According to DFT (PBEsol), orthorhombic HfSi₃C₂Ge₂ in Cmm2, orthorhombic has an electronic density of states near the Fermi level (within about 0.2 eV) of 0.264 states/eV per atom.

At the DFT (PBE) level, AuSn in Pm-3m shows an E_form of -0.01 eV per atom. When AuSn (nickel arsenide structure, P63/mmc) is measured, the formation enthalpy is -31 kJ/mol.

At the DFT (PBE) level, rhombohedral MoCo₂NiSi₈ in R3m, rhombohedral shows an E_form of -0.32 eV per atom.

At the GFN1-xTB (tight binding) level, SnSi2 in P3m1 shows a bulk modulus B of 67 GPa.

According to DFT (PBE), TaSbO5 in Pm (+2.4% uniaxial strain along [010]) has a distance from Sb to its farthest first-shell neighbor of 2.138 Å and a mean transverse strain ε_trans of -0.101 %.

According to LAK, cubic perovskite lead metastannate has a ν (Hill average) of 0.270, a polycrystalline longitudinal sound velocity of 5.697 km/s, a polycrystalline shear wave velocity of 3.196 km/s and a Θ_D (elastic) of 441.8 K.

According to PBE+D3(BJ), hexagonal Hf₃ReS₈ in P6̄m2, hexagonal has an average volume per atom of 20.4 Å3/atom.

According to PET-OMat-S (machine-learned potential), cubic Cu₂NiIn in F4̄3m, cubic (at a pressure of 10 GPa) has an average volume per atom of 12.9 Å3/atom.

According to WC, cubic cobalt (Co) in Fm3̄m, cubic has a magnetic moment of 1.61 μB/atom. Measurements on Co (Fm-3m) find a saturation moment per atom of 1.7 μB (fcc, bulk phase value).

According to DFT (PBE), orthorhombic AgLiTa₂O₆ in Cmmm, orthorhombic has a directional harmonic mean hole mass ⟨1/m_h*⟩⁻¹ of 0.905 m_0, a G_Hill of 93.57 GPa, an isotropic Young's modulus in the Voigt–Reuss–Hill (VRH) scheme of 234.3 GPa, a ν (Hill average) of 0.252 and a polycrystalline longitudinal sound velocity of 6.000 km/s.

According to HSE06@PBE, alpha-sodium metaaluminate in R3̄m, rhombohedral (+1.2% (0001) biaxial strain) has a calculated minimum direct energy gap of 6.311 eV.

According to vdW-DF-cx, orthorhombic SnSi₂O₆ in C222, orthorhombic has a calculated band gap of 3.06 eV.

According to MACE-MPA-0 (machine-learned potential), RuCu4Al10 in R-3m (+2.4% biaxial strain in the (0001) plane) has a total energy per atom referenced to zero strain of 10.28 meV atom⁻¹ and an average of the two in-plane principal stresses (tension taken as positive) of 4.060 GPa.

According to DFT (PBEsol), hexagonal MnRuAs in P6̄2m, hexagonal (at a pressure of 6 GPa) has a unit-cell parameter a of 6.385 Å, a c lattice constant of 3.525 Å, a crystal density of 9.244 g cm⁻³ and a ⟨d_NN⟩ of 2.467 Å. Experiment gives MnRuAs (P-62m) at ambient pressure a = 6.518, c = 3.619 Å.

At the PBE0 level, tetragonal Al₂PAs in P4̄m2, tetragonal (+1.8% shear, axes [100] and [001]) shows a calculated band gap of 2.56 eV.

At the DFT-LDA level, monoclinic lithium vanadium disulfide (LiVS₂) in C2/m, monoclinic shows an electronic density of states near the Fermi level (within about 0.4 eV) of 0.567 states/eV per atom and a highest spin moment of any atom of 0.876 μB.

At the DFT (PBEsol) level, tetragonal EuMnCoAs₂ in I4̄m2, tetragonal shows a magnetic moment of 1.37 μB/atom.

At the PET-OMat-S (machine-learned potential) level, hexagonal LiCaGa in P6̄m2, hexagonal (-2.4% (0001) biaxial strain) shows a total energy per atom referenced to zero strain of 4.820 meV atom⁻¹ and an average of the two in-plane principal stresses (tension taken as positive) of -1.279 GPa.

According to DFT (r2SCAN), In8P3As5 in Pm (+2% biaxial strain in the (001) plane) has a unit-cell parameter a of 7.532 Å, a unit cell dimension b of 4.351 Å, a c lattice constant of 14.00 Å, a crystal density of 5.100 g cm⁻³, a ⟨d_NN⟩ of 2.607 Å and a smallest first-neighbour distance of arsenic of 2.635 Å.

According to DFT (PBEsol), a nanosheet of zirconium(IV) sulfide (ZrS₂) (keeping the SnS₂ lattice) has a ⟨d_NN⟩ of 2.552 Å, a separation of the outermost nuclei along the surface normal of 2.888 Å and an average distance from the Zr site to its 6 nearest neighbors of 2.552 Å.

According to SevenNet-l3i5 (machine-learned potential), tetragonal CaSc₂ZrO₆ in I4̄2m, tetragonal has an E_form of -3.14 eV per atom.

At the DFT (PBEsol) level, Be4La2YScO10 in P1 shows a unit-cell parameter a of 5.116 Å, a unit cell dimension b of 5.185 Å, a c lattice constant of 7.235 Å, a crystal density of 5.264 g cm⁻³, a ⟨d_NN⟩ of 1.753 Å and a smallest first-neighbour distance of oxygen of 1.584 Å.

At the DFT (PBEsol) level, cubic barium titanium oxide in Pm3̄m, cubic (remark: without LO-TO splitting) shows a highest Γ-point phonon frequency of 467 cm^-1. Experiment gives BaTiO3 (P4mm) a highest zone-centre phonon of 515 cm⁻¹ (single crystal, Raman).

At the rev-vdW-DF2 level, hexagonal InScAsI in P6̄m2, hexagonal shows an electronic density of states near the Fermi level (within about 0.2 eV) of 0.404 states/eV per atom.

According to DFT (PBE), InGaO3 in Cm (+3% biaxial strain in the (100) plane, other dimensions held) (remark: doubtful) has a directional harmonic mean hole mass ⟨1/m_h*⟩⁻¹ of 4.870 m_0.

At the SevenNet-l3i5+D3(BJ) (machine-learned potential) level, trigonal LiCaGaAs₂ in P3m1, trigonal shows a G_Hill of 22.86 GPa, an isotropic Young's modulus in the Voigt–Reuss–Hill (VRH) scheme of 59.15 GPa, an elastic stiffness constant C11 of 78.47 GPa, an elastic stiffness constant C12 of 34.56 GPa, an elastic stiffness constant C13 of 31.69 GPa and an elastic stiffness constant C33 of 77.28 GPa.

At the PBE+D3(BJ) level, 1T-hafnium diselenide (remark: doubtful: the gap is so narrow that the bands may be inverted) shows an electron effective mass m* of 0.40 m_0.

According to PBE+D3(BJ), trigonal Hf₂ZrVSe₈ in P3̄m1, trigonal has a crystal density of 6.834 g cm⁻³, a ⟨d_NN⟩ of 2.631 Å, a unit-cell parameter a of 3.649 Å, a c lattice constant of 23.83 Å and an average distance from the Se site to its 3 nearest neighbors of 2.631 Å.

According to DFT (r2SCAN), cubic Rb₂AgSbCl₆ (-1.2% (111) biaxial strain) has a directional harmonic mean hole mass ⟨1/m_h*⟩⁻¹ of 0.380 m_0, a total energy per atom referenced to zero strain of 1.078 meV atom⁻¹ and an average of the two in-plane principal stresses (tension taken as positive) of -0.426 GPa.

According to DFT (PBE), tetragonal HfTiN₂ in P4/mmm, tetragonal has an E_form of -1.72 eV per atom.

At the rev-vdW-DF2 level, hexagonal Al₂B₂N₃Sb in P6̄m2, hexagonal shows an E_form of 1.92 eV per atom.

According to GW (G0W0 from PBE), cubic CsCdCl3 in Pm-3m has a calculated band gap of 3.74 eV. As measured, CsCdCl3 (P63/mmc) has an optical gap of 4.75 eV (optical absorption).